First-principles data

## Mn2Ru4GaGe (space group R-3m)
r2SCAN results
max. atomic moment: 3.19 μ_B
saturation magnetic polarisation Js: 0.00 T
abs((N_↑ − N_↓)/(N_↑ + N_↓)) at EF: 0.00 %
energetic preference for ferromagnetism over the lowest-lying alternative ordering: -73 meV per magnetic atom

## CuPd₂V (space group #139)
r2SCAN results
max. atomic moment: 1.76 μ_B
saturation magnetic polarisation Js: 0.00 T
abs((N_↑ − N_↓)/(N_↑ + N_↓)) at EF: 0.00 %
energetic preference for ferromagnetism over the lowest-lying alternative ordering: -113 meV per magnetic atom

## O₆RuSr₂Ta (space group #12)
r2SCAN results
max. atomic moment: 0.61 μ_B
saturation magnetic polarisation Js: 0.09 T
abs((N_↑ − N_↓)/(N_↑ + N_↓)) at EF: 100 %
energetic preference for ferromagnetism over the lowest-lying alternative ordering: 40 meV per magnetic atom

## Y12Cu5In (space group Immm)
r2SCAN results
max. atomic moment: 0.03 μ_B
saturation magnetic polarisation Js: 0.02 T
abs((N_↑ − N_↓)/(N_↑ + N_↓)) at EF: 7 %

## Ba₂CaCuF₁₄V₂ (space group #15)
r2SCAN+U results
remark: the magnetic order is undecided
max. atomic moment: 1.50 μ_B
saturation magnetic polarisation Js: 0.13 T
energetic preference for ferromagnetism over the lowest-lying alternative ordering: -20 meV per magnetic atom

## Ba₃Fe₃NbO₁₄Si₂ (space group #150)
r2SCAN+U results
remark: the magnetic order is undecided
max. atomic moment: 3.81 μ_B
saturation magnetic polarisation Js: 0.17 T
energetic preference for ferromagnetism over the lowest-lying alternative ordering: -21 meV per magnetic atom
lab value: ordered moment = 4.04 μB (for Fe, 1.5 K, neutron powder diffraction)

## MnV2O5 (space group Cmcm)
r2SCAN results
max. atomic moment: 3.71 μ_B
saturation magnetic polarisation Js: 0.00 T
energetic preference for ferromagnetism over the lowest-lying alternative ordering: -13 meV per magnetic atom

## zincblende cobaltous oxide
r2SCAN+U+rVV10 results
max. atomic moment: 2.43 μ_B
saturation magnetic polarisation Js: 0.00 T
energetic preference for ferromagnetism over the lowest-lying alternative ordering: -95 meV per magnetic atom
lab value: CoO (NaCl type): ordered moment = 3.8 μB (for Co, low temperature, type 2 structure, moment 11.5 deg from [001], neutron diffraction)

## Fe₂MoO₉Sr₃ (space group #12)
r2SCAN+U results
max. atomic moment: 3.90 μ_B
saturation magnetic polarisation Js: 0.00 T
energetic preference for ferromagnetism over the lowest-lying alternative ordering: -177 meV per magnetic atom

## Na₄Ni₃O₁₀Sb₂ (space group #12)
r2SCAN+U results
max. atomic moment: 1.69 μ_B
saturation magnetic polarisation Js: 0.00 T
energetic preference for ferromagnetism over the lowest-lying alternative ordering: -2 meV per magnetic atom

## GaY₂ (space group #62)
r2SCAN+rVV10 results
max. atomic moment: 0.22 μ_B
saturation magnetic polarisation Js: 0.14 T
abs((N_↑ − N_↓)/(N_↑ + N_↓)) at EF: 30 %
energetic preference for ferromagnetism over the lowest-lying alternative ordering: 15 meV per magnetic atom

## Ba₃DyIrO₉Ru (space group #186)
r2SCAN results
remark: 4f moments left out
max. atomic moment: 1.12 μ_B
saturation magnetic polarisation Js: 0.00 T
energetic preference for ferromagnetism over the lowest-lying alternative ordering: -17 meV per magnetic atom

## FeCoSi (space group Pnma)
r2SCAN results
max. atomic moment: 2.60 μ_B
saturation magnetic polarisation Js: 1.20 T
abs((N_↑ − N_↓)/(N_↑ + N_↓)) at EF: 46 %
energetic preference for ferromagnetism over the lowest-lying alternative ordering: 41 meV per magnetic atom

## high-temperature clinopyroxene CrLiO₆Si₂
r2SCAN+U results
remark: the magnetic order is undecided
max. atomic moment: 2.40 μ_B
saturation magnetic polarisation Js: 0.00 T
energetic preference for ferromagnetism over the lowest-lying alternative ordering: 0.0 meV per magnetic atom
lab value: CrLiO6Si2 (P21/c): ordered moment = 2.06 μB (for Cr, by neutron diffraction)

## CoGa2S4 (space group I-4)
r2SCAN results
max. atomic moment: 2.34 μ_B
saturation magnetic polarisation Js: 0.00 T
energetic preference for ferromagnetism over the lowest-lying alternative ordering: -9 meV per magnetic atom

## AsCoHf₂ (space group #11)
r2SCAN results
max. atomic moment: 0.78 μ_B
saturation magnetic polarisation Js: 0.00 T
abs((N_↑ − N_↓)/(N_↑ + N_↓)) at EF: 0.00 %
energetic preference for ferromagnetism over the lowest-lying alternative ordering: -10 meV per magnetic atom

## rhombohedral bismuth iron oxide (space group #161)
r2SCANh results
max. atomic moment: 3.88 μ_B
saturation magnetic polarisation Js: 0.00 T
energetic preference for ferromagnetism over the lowest-lying alternative ordering: -219 meV per magnetic atom
lab value: ordered moment = 3.75 μB (R3c, for Fe); BiFeO3 (rhombohedral, R3c): saturation magnetisation = 0.00616 T (film, weak ferromagnetism, from M-H loop)

## GdGaCl (space group R-3m)
r2SCAN+rVV10 results
max. atomic moment: 7.06 μ_B
saturation magnetic polarisation Js: 0.00 T
abs((N_↑ − N_↓)/(N_↑ + N_↓)) at EF: 0.00 %
energetic preference for ferromagnetism over the lowest-lying alternative ordering: -16 meV per magnetic atom

## CoSbTe (space group #10)
r2SCAN+rVV10 results
max. atomic moment: 0.53 μ_B
saturation magnetic polarisation Js: 0.04 T
abs((N_↑ − N_↓)/(N_↑ + N_↓)) at EF: 48 %
energetic preference for ferromagnetism over the lowest-lying alternative ordering: 9 meV per magnetic atom

## B₂CoFe (space group #26)
r2SCAN results
remark: the magnetic order is undecided
max. atomic moment: 1.76 μ_B
saturation magnetic polarisation Js: 0.00 T
abs((N_↑ − N_↓)/(N_↑ + N_↓)) at EF: 0.00 %
energetic preference for ferromagnetism over the lowest-lying alternative ordering: -3 meV per magnetic atom

## Mn₄O₇ (space group #2)
r2SCAN results
max. atomic moment: 3.15 μ_B
saturation magnetic polarisation Js: 0.00 T
energetic preference for ferromagnetism over the lowest-lying alternative ordering: -55 meV per magnetic atom

## ScIrO4 (space group P21/c)
r2SCAN results
max. atomic moment: 0.68 μ_B
saturation magnetic polarisation Js: 0.00 T
energetic preference for ferromagnetism over the lowest-lying alternative ordering: -47 meV per magnetic atom

## Cr₈O₂₁ (space group #1)
r2SCAN results
max. atomic moment: 2.17 μ_B
saturation magnetic polarisation Js: 0.00 T
energetic preference for ferromagnetism over the lowest-lying alternative ordering: -27 meV per magnetic atom

## B₆Co₂₁Sn₂ (space group #225)
r2SCAN results
max. atomic moment: 2.13 μ_B
saturation magnetic polarisation Js: 1.08 T
abs((N_↑ − N_↓)/(N_↑ + N_↓)) at EF: 51 %
energetic preference for ferromagnetism over the lowest-lying alternative ordering: 25 meV per magnetic atom
lab value: saturation moment per atom = 0.514 μB (tau (Cr23C6 type), per Co atom, extrapolated to 0 K and infinite field)

## Pd(HF2)F4 (space group C2/c)
r2SCAN results
remark: the magnetic order is undecided
max. atomic moment: 0.34 μ_B
saturation magnetic polarisation Js: 0.00 T
energetic preference for ferromagnetism over the lowest-lying alternative ordering: -1 meV per magnetic atom

## NiRh3O6 (space group P2/m)
r2SCAN results
max. atomic moment: 1.45 μ_B
saturation magnetic polarisation Js: 0.16 T
abs((N_↑ − N_↓)/(N_↑ + N_↓)) at EF: 46 %
energetic preference for ferromagnetism over the lowest-lying alternative ordering: 5 meV per magnetic atom

## Bi₆O₁₂Ru (space group #148)
r2SCAN results
remark: the magnetic order is undecided
max. atomic moment: 1.12 μ_B
saturation magnetic polarisation Js: 0.08 T
abs((N_↑ − N_↓)/(N_↑ + N_↓)) at EF: 100 %
energetic preference for ferromagnetism over the lowest-lying alternative ordering: -6 meV per magnetic atom

## Cr2F5 (space group C2/c)
r2SCAN+U results
max. atomic moment: 3.06 μ_B
saturation magnetic polarisation Js: 0.00 T
energetic preference for ferromagnetism over the lowest-lying alternative ordering: -9 meV per magnetic atom
lab value: ordered moment = 2.66 μB (for Cr, 2 K, neutron powder diffraction)

## beta-MnS (space group F-43m)
r2SCAN+rVV10 results
max. atomic moment: 4.10 μ_B
saturation magnetic polarisation Js: 0.00 T
energetic preference for ferromagnetism over the lowest-lying alternative ordering: -208 meV per magnetic atom
lab value: ordered moment = 5 μB (β, for Mn, 4.7 K)

## FeZn (space group P4/mmm)
r2SCAN results
max. atomic moment: 2.73 μ_B
saturation magnetic polarisation Js: 1.18 T
abs((N_↑ − N_↓)/(N_↑ + N_↓)) at EF: 38 %
energetic preference for ferromagnetism over the lowest-lying alternative ordering: 49 meV per magnetic atom

## ScTc (space group Pmma)
r2SCAN results
max. atomic moment: 0.78 μ_B
saturation magnetic polarisation Js: 0.00 T
abs((N_↑ − N_↓)/(N_↑ + N_↓)) at EF: 0.00 %
energetic preference for ferromagnetism over the lowest-lying alternative ordering: -16 meV per magnetic atom

## BaBi₃Fe₃O₁₂Ti (space group #146)
r2SCAN+U results
max. atomic moment: 3.96 μ_B
saturation magnetic polarisation Js: 0.00 T
energetic preference for ferromagnetism over the lowest-lying alternative ordering: -147 meV per magnetic atom